formula  symmetry  system  method  remark  result  measured
Ca2LaAl3Sn2O12  I4_1/acd, No. 142  -  r²SCAN+rVV10  -  D_calc 4.95 g/cm3; formation energy ΔE_cp relative to the most competing phases 1 meV/atom; energy of cohesion 6.11 eV per atom  -
Ni2RuRe3O11F  Amm2  -  PBE0  -  total magnetic moment per atom 0.1 Bohr magnetons per atom  -
LiCu2SbS4  I-42m  (112) surface  r²SCAN+rVV10  may be polar  surface energy 0.6 J m-2  -
Ti4VC2N3  C2/m, No. 12  -  r2SCAN meta-GGA  -  calculated bandgap energy 0.0 eV  -
LaAcO2Te  Cmcm, No. 63  -  HSE06 hybrid DFT  -  average volume per atom 28 Å3/atom  -
As2P2S7(011)  P2_1/c, No. 14  -  r²SCAN+rVV10  -  surface energy 0.2 J m-2  -
In2W3O12  P2_13, No. 198  -  DFT (PBEsol)  -  shear modulus μ 22 GPa; Young's modulus E 55 GPa  -
CsNb2AsS2  P-6m2, No. 187  -  r²SCAN+rVV10  -  D_calc 6.15 g/cm3; formation energy ΔE_cp relative to the most competing phases 85 meV/atom; energy of cohesion 5.07 eV per atom; DOS at E_F 0.21 per eV per atom  -
Zr3O3N2  Cmcm, No. 63  -  r²SCANh  -  total magnetic moment per atom 0.0 Bohr magnetons per atom  -
InRh(BO3)2  R-3  -  r2SCAN meta-GGA  -  D_calc 5.70 g/cm3; formation energy ΔE_cp relative to the most competing phases 14 meV/atom; energy of cohesion 5.73 eV per atom  -
Lu3Y3MoAs2  P-62m, No. 189  -  DFT (PBEsol)  -  ΔH_f -0.7 eV per atom  -
ordered Cs0.5K0.5HfTa16Bi2  P4mm, No. 99  spin-paired calculation  r²SCAN+rVV10  -  ΔH_f 0.0 eV per atom  -
Hf11Au6N6  Pmmn, No. 59  -  r²SCAN, quasi-harmonic to first order  -  r2SCAN-calculated average linear thermal expansivity at T = 300 K 8.2 ×10⁻⁶ K⁻¹; r²SCAN mean coefficient of linear thermal expansion (CLTE) between 300 and 1000 K 8.9 ×10⁻⁶ K⁻¹; r2SCAN Grüneisen parameter γ at 300 K 1.95; α_V B_T (300 K, r²SCAN) 4.67 MPa/K  -
TaW5TcO21  P1  -  HSE06 hybrid DFT  -  calculated smallest direct gap 2.58 eV  -
Pt2Te3S  P63mc  -  r²SCAN+rVV10  -  total magnetic moment per atom 0.0 Bohr magnetons per atom  -
Fe  P2/m, No. 10  -  r2SCAN meta-GGA  -  largest atom-resolved magnetic moment 2.94 Bohr magnetons; magnetization 2.61 T; absolute spin polarisation at the Fermi level 61 %; energy advantage of parallel spin alignment over the best alternative arrangement 26 meV per magnetic atom  Fe (bcc, Im-3m): saturation magnetisation = 2.202 T (0 K); Fe (γ (fcc), Fm-3m): ordered moment = 0.7 μB (for Fe, approximate, metastable γ-Fe at low temperature)
Mg3Fe8Ti(SO4)8F8  P1, No. 1  -  r²SCAN+U  -  bulk modulus B 70 GPa  -
CsBaMnCrN4  Pbcm  -  r2SCAN meta-GGA  the magnetic order is undecided  total magnetic moment per atom 0.1 Bohr magnetons per atom  -
ScGa3O6  Pna2_1, No. 33  -  r2SCAN meta-GGA  -  calculated smallest direct gap 3.96 eV  -
Y2O2(SO4)  C2/c, No. 15  -  r2SCAN meta-GGA  -  ΔH_f -3.0 eV per atom  -
KNaZn2P2  P-3m1  -  r²SCAN+rVV10  -  calculated bandgap energy 1.5 eV  -
K2Si2H7  R3, No. 146  -  r2SCAN meta-GGA  -  average volume per atom 16 Å3/atom  -
cubic HfO2  Fm-3m, No. 225  -  HSE06 hybrid DFT  -  calculated smallest direct gap 5.41 eV; D_calc 10.82 g/cm3; formation energy ΔE_cp relative to the most competing phases 76 meV/atom  density = 10.43 g/cm³ (cubic); HfO2 (monoclinic, P21/c): smallest direct gap = 5.61 eV (powder, 300 K, diffuse reflectance)
La2CoSnO6  P2_1/c, No. 14  -  r²SCAN+U  -  bulk modulus B 156 GPa  -
ordered CsIn0.5Al0.5Te2  C2, No. 5  -  HSE06 hybrid DFT  -  calculated smallest direct gap 2.74 eV  -
NaAlO2  Pnma  -  r²SCAN+rVV10  -  total magnetic moment per atom 0.0 Bohr magnetons per atom  -
CsTaW3O12  R-3, No. 148  -  HSE06 hybrid DFT  -  D_calc 6.37 g/cm3; formation energy ΔE_cp relative to the most competing phases 5 meV/atom  -
BaFeO4  Pnma, No. 62  compare: mixture  BEEF-vdW  -  energy of formation ΔE_f at the BEEF-vdW level -1.828 eV per atom; Bayesian error estimate for the energy of formation (BEEF-vdW) 0.228 eV per atom; ensemble uncertainty of the reaction energy for formation from the competing phases 91 meV/atom; fraction of the ensemble in which it is lower in energy than the mixture of competing phases 94 %  -
MgAu2Ga  P63/mmc  (11-21) surface  r2SCAN meta-GGA  -  surface energy 1.0 J m-2  -
Li3Ti3Ta5Co8Si8  Amm2  -  r2SCAN meta-GGA  -  ΔH_f -0.6 eV per atom  -
Sc2Te3  P2_1/m, No. 11  -  r²SCAN+rVV10  -  ΔH_f -1.4 eV per atom  -
Zr2S  P4/nmm, No. 129  -  r²SCAN+rVV10  -  D_calc 6.02 g/cm3; formation energy ΔE_cp relative to the most competing phases 90 meV/atom; energy of cohesion 6.21 eV per atom; DOS at E_F 0.47 per eV per atom  -